Computed values

When LiScU2O4Cl8 (space group #12) is calculated with r2SCAN+rVV10, the ρ is 4.11 g cm⁻³, the E_compound − E_competing phases is 11 meV/atom and the E_coh is 5.02 eV per atom. We ran r2SCAN+rVV10 on Ba2AgAs (space group #166) and found that its ρ is 4.87 g cm⁻³ and its E_coh is 3.47 eV per atom. We ran HSE06 on CdZn2Be2S5 (space group #5) and found that its calculated lowest direct bandgap is 3.95 eV. We ran r2SCAN, against HSE06's band edges on selenium-site arsenic in Zn2Al2Se5 (space group #4) and found that its E_C − E_D is 3.05 eV, its energy of the defect's acceptor level (E_VBM = 0) is 1.44 eV, its depth of the defect's deepest level from the nearer band edge is 1.44 eV, its acceptor-related photoluminescence band maximum ħω_max is 1.12 eV and its defect capture barrier E_b (classical) is 0.50 eV. We ran r2SCANh on LaTiNbO6 (space group #33) and found that its calculated lowest direct bandgap is 4.24 eV, its calculated E_g (with SOC) is 4.23 eV, its ρ is 5.54 g cm⁻³ and its E_compound − E_competing phases is -2 meV/atom. When Ca5Ta4O15 (space group P321) is calculated with DD-RSH-CAM with spin-orbit coupling, the calculated band gap is 6.36 eV. We ran r2SCAN on the (100) surface of CuTaN2 (space group Pna21) and found that its specific surface energy is 1.33 J/m2. When Na7EuGa6AlGe5O24(BH4)2 (space group P1) is calculated with HSE06, the calculated lowest direct bandgap is 2.05 eV. We ran r2SCAN on UPt6Al (space group #65) and found that its ρ is 18.24 g cm⁻³, its E_compound − E_competing phases is 52 meV/atom, its E_coh is 6.15 eV per atom and its total density of states (TDOS) at E_F is 0.55 per eV per atom. We ran r2SCAN+rVV10 on Y5Hf3N8 (space group #166) and found that its ρ is 8.60 g cm⁻³, its E_compound − E_competing phases is 7 meV/atom, its E_coh is 7.06 eV per atom and its total density of states (TDOS) at E_F is 0.20 per eV per atom. When VF4 (space group P21/c) is calculated with r2SCAN+rVV10, the formation energy from the elements is -3.13 eV per atom. Experiment gives VF4 (P21/c) a formation enthalpy of -335.4 kcal/mol (298 K). When HfSb2 (space group #63) is calculated with r2SCAN+rVV10, the V/N is 24.6 Å³ per atom. In the lab, HfSb2 (Pnnm) shows a volume of 24.00 Å³/atom (diffraction). When the (201) surface of LaPd6Sn (space group P4/mmm) is calculated with RPBE (remark: on (201), nearest to La and Pd), the RPBE activation energy for CO2* dissociation is 1.39 eV, the RPBE activation energy for CO2 dissociation from the gas phase is 0.66 eV, the E_ads(dissociated CO2, adjacent fragments, RPBE) is 0.21 eV and the RPBE transition-state energy for CO2 dissociation is 0.66 eV. We ran r2SCAN on the (102) surface of Al4BiSb3 (space group I-42m) (remark: on (102), with the saddle 0.08 eV below the gas) and found that its NH3 dissociation barrier starting from the gas-phase molecule at the r2SCAN level is 0.00 eV. We ran r2SCAN on Co4Ni5Ga (space group #65) and found that its formation energy from the elements is -0.10 eV per atom. We ran the study of a defect (r2SCAN+rVV10, against HSE06's band edges) on the hydrogen interstitial in Li2Ca2MgSn2Te6 (space group #166) and found that its energy of formation of the defect with the Fermi energy at the gap centre, in the growth limit that favours it is 1.40 eV. We ran r2SCAN+rVV10 on the (101) facet of (CO2)2(SO3) (space group #4) and found that its specific surface energy is 0.14 J/m2. When BeTe (space group F-43m) is calculated with r2SCAN+rVV10, without spin-orbit coupling, averaged at 300 K, over all directions, the direction-averaged hole mass is 0.41 m_e. We ran r2SCAN+rVV10 on CsTa3W4SnSb2 (space group #12) and found that its ρ is 11.83 g cm⁻³, its E_compound − E_competing phases is 87 meV/atom, its E_coh is 6.36 eV per atom and its total density of states (TDOS) at E_F is 0.28 per eV per atom. When Ba2O(101) surface (space group #129) is calculated with r2SCAN (remark: on (101), next to Ba), the H2 dissociation barrier starting from the gas-phase molecule at the r2SCAN level is 0.08 eV, the r2SCAN dissociative adsorption energy of H2 (adjacent fragments) is -1.33 eV and the r2SCAN transition-state energy for H2 dissociation is 0.08 eV. We ran r2SCAN on Mn2FeGaAl2 (space group Pmmm) and found that its bulk modulus K is 114 GPa. When Cs2InAlTe4 (space group #5) is calculated with r2SCAN+rVV10, the modulus of elasticity in shear is 6 GPa and the E-modulus is 16 GPa. When Na3NbO4 (space group #13) is calculated with HSEsol, the magnetic moment is 0.00 Bohr magnetons per atom. We ran r2SCAN on ScIr2Al (space group Fm-3m) and found that its ρ is 12.72 g cm⁻³, its E_coh is 6.56 eV per atom and its total density of states (TDOS) at E_F is 0.055 per eV per atom.